Computed values

Within DFT (r2SCAN), As2 Ca1 Mg3 N6 (P1, no. 1) is found to have a static dielectric constant of 9.3.
Ag1 K2 Sb1 (Cmcm, no. 63) (under uniaxial strain of -0.75% in the [100] direction) was studied in DFT (r2SCAN), where its static dielectric constant equals 10.7.
BaGeTeO6 (P-6c2) was studied in DFT (PBEsol), where its static dielectric constant equals 9.8.
Within DFT (PBEsol), Al2 Ca1 Se4 (Cccm, no. 66) is found to have a static dielectric constant of 11.6.
Cd1 Li2 Se1 Sn1 Te3 (Cm, no. 8) was studied in DFT (PBEsol) (remark: doubtful), where its static dielectric constant equals 10.8.
Within DFT (PBEsol), NiAs-type magnesium telluride (P63/mmc, no. 194) (+3% (11-20) biaxial strain) is found to have a static dielectric constant of 22.7. When unstrained MgTe (β, wurtzite, P63mc) is measured, the static permittivity is 6.1.
Ba2 Bi1 Nb1 O6 (C2/m, no. 12) (under uniaxial strain of +0.8% in the [001] direction) was studied in DFT (PBEsol), where its static dielectric constant equals 153.4.
Br1 I1 O1 Sr2 (Ima2, no. 46) (-1.5% (100) biaxial strain) was studied in DFT (r2SCAN), where its static dielectric constant equals 10.5.
In3GaTeSe3 (Pm) was studied in DFT (r2SCAN), where its static dielectric constant equals 17.1.
Cu2 La1 Lu1 O2 S2 (P4mm, no. 99) was studied in r2SCAN+D3(BJ)-ATM, where its static dielectric constant equals 21.2.
Ba3 Ca1 S4 (Cmmm, no. 65) was studied in DFT (r2SCAN), where its static dielectric constant equals 15.0.
Within GAM, Cd1 Cs1 F6 Rb1 Zn1 (F-43m, no. 216) is found to have a static dielectric constant of 9.2.
Within DFT (r2SCAN), Ba1 Cl1 O2 Sb1 (Cmcm, no. 63) is found to have a static dielectric constant of 10.4.
Within DFT (PBEsol), B2 O3 S3 Sn1 Zr1 (P1, no. 1) is found to have a static dielectric constant of 14.2.
Within DFT (r2SCAN), Ca1 Cs1 P1 (P4/nmm, no. 129) (under an applied pressure of 4 GPa) is found to have a static dielectric constant of 9.8.
Within DFT (r2SCAN), Cd5 Mg1 S4 Se2 (Pmm2, no. 25) is found to have a static dielectric constant of 8.8.
Within DFT (r2SCAN), Ba2 C3 (Pnnm, no. 58) (remark: doubtful) is found to have a static dielectric constant of 13.6.
Within DFT (PBEsol), Li1 Sc1 Te2 (P-3m1, no. 164) (remark: doubtful) is found to have a static dielectric constant of 24.2.
Within DFT (r2SCAN), F6 Li1 Tl1 Zr1 (P312, no. 149) (-1.5% (0001) biaxial strain) is found to have a static dielectric constant of 9.1.
cubic hafnium(IV) nitride was studied in r2SCAN+D3(BJ), where its static dielectric constant equals 38.8. Experiment gives Hf3N4 (amorphous) a static permittivity of 30 (film, grown by atomic layer deposition).
Within DFT (r2SCAN), LT-zirconium molybdate (+0.8% (001) biaxial strain) is found to have a static dielectric constant of 11.8.
Within r2SCAN+D4, Ba1 Ca1 O1 S1 (P63mc, no. 186) is found to have a static dielectric constant of 9.4.
Within r2SCAN+D3(BJ), Al1 Ga3 P4 (Amm2, no. 38) is found to have a static dielectric constant of 10.4.
Within DFT (PBEsol), Cu1 Ge1 In1 S4 (I-4, no. 82) (+3% (100) biaxial strain) (remark: doubtful) is found to have a static dielectric constant of 10.9.
MgCdZnSe3 (Cm) was studied in DFT (r2SCAN), where its static dielectric constant equals 8.7.
Na2TaBiO6 (R3) was studied in DFT (r2SCAN), where its static dielectric constant equals 50.6.
Within DFT (PBEsol), chalcopyrite-type BeSiP2 (remark: doubtful) is found to have a static dielectric constant of 10.8.
Br1 H4 I1 Na6 (C2/m, no. 12) was studied in DFT (r2SCAN), where its static dielectric constant equals 12.3.
Within DFT (PBEsol), CsIrSe2 (R3m) (remark: doubtful) is found to have a static dielectric constant of 12.8.
zinc sulphide (ZnS) (P63mc, no. 186) (+3% (0001) biaxial strain) was studied in DFT (r2SCAN), where its static dielectric constant equals 9.1. Experimentally, unstrained ZnS (F-43m) has a static permittivity of 8.9 (300 K, oscillator fit to infrared reflectivity).
As2 Be1 Ge2 Mg1 P2 (C2, no. 5) was studied in DFT (PBEsol) (remark: doubtful), where its static dielectric constant equals 13.9.
scheelite lutetium niobate (I41/a, no. 88) was studied in DFT (r2SCAN), where its static dielectric constant equals 20.4. In experiments on LuNbO4 (C2/c), the static permittivity is 17.4 (ceramic, microwave frequency (GHz)).